Computed values

We ran r2SCAN on rhombohedral Ca1 Gd1 O2 (R-3m) and found that its bulk modulus is 135 GPa. When orthorhombic LaGaO3 (lanthanum gallium oxide) (Pcca) is calculated with r²SCAN+rVV10, the volume is 14.0 Å³ per atom. Experimentally, LaGaO3 (Pnma) has a volume of 11.78 Å³/atom (diffraction).